First-principles data

r2SCAN predicts that Hf2Zn in I4/mmm has an atomic volume of 19.5 Å^3/atom.
PBEsol predicts that WMoRuRh in P4mm (1 + 1 superlattice) has an atomic volume of 14.4 Å^3/atom.
PBEsol predicts that La4MgAgPb2 in P4/nmm ((2+2) SL) has an atomic volume of 29.4 Å^3/atom.
MACE-MPA-0 (machine-learned potential) predicts that CuAl2-type dichromium boride has an atomic volume of 9.4 Å^3/atom. Experimentally, it has a volume of 9.67 Å³/atom (diffraction).
MACE-MPA-0 (machine-learned potential) gives potassium sodium niobate in P4mm ((2+2) SL) an atomic volume of 13.5 Å^3/atom.
MACE-MPA-0 (machine-learned potential) gives Ga2AlInPAs3 in Pm ((3+3) SL) an atomic volume of 24.3 Å^3/atom.
WC gives NaSrHgBi in F-43m an atomic volume of 29.7 Å^3/atom.
PBEsol predicts that ZnIn2GeAs2P2 in Fmm2 (1 + 1 superlattice) has an atomic volume of 23.8 Å^3/atom.
MACE-MPA-0 (machine-learned potential) gives inverse Heusler Mn2CoSi an atomic volume of 10.8 Å^3/atom.
optPBE-vdW gives Pd4TeS in P-6m2 ((1+1) SL) an atomic volume of 18.5 Å^3/atom.
SevenNet-l3i5 (machine-learned potential) gives AgAuC2O6 in R32 (2 + 2 superlattice) an atomic volume of 12.5 Å^3/atom.
SOGGA gives tantalum disilicide in Fddd an atomic volume of 14.2 Å^3/atom. Measurements on TaSi2 (P6422) find a volume of 14.47 Å³/atom (diffraction).
MACE-MPA-0 (machine-learned potential) predicts that AgCuAuI2Br2 in P-4 (2 + 2 superlattice) (remark: doubtful: it relaxed to a cell whose proportions differ from the given one's by over 8%) has an atomic volume of 33.0 Å^3/atom.
PET-MAD-S 1.6 (machine-learned potential) gives AgAuIn4 in P4/mbm ((2+2) SL) an atomic volume of 22.5 Å^3/atom.
MACE-MPA-0 (machine-learned potential) predicts that Rh2BiSbS2 in P2_1 ((4+4) SL) has an atomic volume of 19.4 Å^3/atom.
PBEsol predicts that Co10CuPd in P-6m2 ((1+1) SL) has an atomic volume of 10.9 Å^3/atom.
r2SCAN predicts that SrPt2Ge in R-3m has an atomic volume of 22.1 Å^3/atom.
r2SCAN+D4 gives MgSiAsP in I2_12_12_1 ((1+1) SL) an atomic volume of 21.8 Å^3/atom.
SevenNet-l3i5 (machine-learned potential) gives Co4Ni4N in Pmm2 ((2+2) SL) an atomic volume of 10.4 Å^3/atom.
PBEsol gives NiPtAl4 in P4/mmm ((1+1) SL) an atomic volume of 16.0 Å^3/atom.
PBEsol gives triiron aluminide in Pm-3n an atomic volume of 11.6 Å^3/atom.
PBEsol predicts that La2Lu2SiGeO in I4mm (1 + 1 superlattice) has an atomic volume of 22.4 Å^3/atom.
TPSS predicts that AgGaSeS in Pmm2 (1 + 1 superlattice) has an atomic volume of 23.6 Å^3/atom.
r2SCAN gives NdSeF in P4/nmm an atomic volume of 19.3 Å^3/atom.